crystal, symmetry, case, lab value, theory, remark, theoretical band gap [eV]
alpha-beryllium oxide, -, -0.5% biaxial strain in the (0001) plane, "unstrained BeO (wurtzite, P63mc): band gap 10.6 eV", PBEsol, -, 7.57
ordered MgHf0.5Zr0.5O3, "P4/mmm, no. 123", -, -, HSE06@PBE, -, 2.18
ordered W0.75Mo0.25S2, "Pmm2, no. 25", +0.8% biaxial strain in the (010) plane, "W0.75Mo0.25S2 (alloy, P63/mmc): band gap 2.27 eV (1 layer, 300 K, scanning tunnelling spectroscopy)", PBE+D3(BJ), -, 0.79
CuPtSc2V2, "P4/mmm, no. 123", -, -, BLYP, -, 0.00
inverse spinel magnesium orthostannate, "Imma, no. 74", +1.5% shear strain between [010] and [001], -, HSE06@PBE, -, 4.16
C3Si, "P-4m2, no. 115", -2% biaxial strain in the (001) plane, -, GW (G₀W₀@PBE), -, 1.74
ordered Ga0.625Al0.375Se, "P3m1, no. 156", -, -, PBE+D3(BJ), -, 0.98
ZrSnS3Se, P3m1, -0.75% biaxial strain in the (0001) plane, -, HSE06@PBE, -, 1.24
ordered CsPbCl1.5Br1.5, "Pmm2, no. 25", -, "CsPbCl1.5Br1.5 (alloy, Pnma): band gap 2.6 eV (diffuse reflectance)", MS2, -, 2.00
lanthanum lutetium oxide, "P3m1, no. 156", -, "LaLuO3 (Pnma): optical gap 5.6 eV (at an unstated temperature, on a single crystal)", HSE06, -, 5.76
Li2O4RhSc, "P-3m1, no. 164", -, -, GW (G₀W₀@PBE), -, 2.23
ordered Ba0.5Sr0.5TiO3, "I4mm, no. 107", -, "Ba0.5Sr0.5TiO3 (alloy, Pm-3m): optical gap 3.96 eV (film)", rSCAN, -, 2.20
ordered CdSe0.75Te0.25, "Cm, no. 8", +1.12% shear strain between [010] and [100], -, WC, -, 0.36
tantalum digermanide, "I4/mmm, no. 139", +1% uniaxial strain along [100], "unstrained TaGe2 (phase not stated): band gap 0 eV (metallic, no gap)", rev-vdW-DF2, -, 0.00
HfZrN, Cmmm, on the lattice of HfTiN, -, PBEsol, -, 0.00
Mg3N2O8, "P2_1/c, no. 14", +1% uniaxial strain along [001], -, PBE0@PBE, -, 7.90
C2SiZr, "R3m, no. 160", -, -, PBEsol, -, 0.94
brannerite-type zinc metavanadate, "C2/m, no. 12", -2.4% uniaxial strain along [010], "unstrained ZnV2O6 (C2/m): band gap 2.09 eV (powder, diffuse reflectance)", LDA, -, 2.12
ordered W0.25Mo0.75O3, -, "ultrathin sheet, +0.5% uniaxial strain in its plane, at right angles to a shortest lattice vector", -, r²SCAN, -, 0.34
SSeW, "P-3m1, no. 164", -, "SSeW (P3m1): optical gap 1.89 eV (film, 1 layer, 4 K, reflectance contrast and photoluminescence)", GW (G₀W₀@PBE), -, 1.09
Ga5InN6, "P31m, no. 157", +2% biaxial strain in the (10-10) plane, -, HSE06@PBE, -, 2.25
zirconium tetrachloride, "P2/c, no. 13", -, -, r2SCAN+D3(BJ), -, 3.97
CdPbS2, "Cm, no. 8", -, -, HSE06@PBE, -, 1.85
B3GaN2P2, "P3m1, no. 156", on the lattice of AlB3N2P2, -, rev-vdW-DF2, doubtful: the gap is so narrow that the bands may be crossed or inverted, 0.09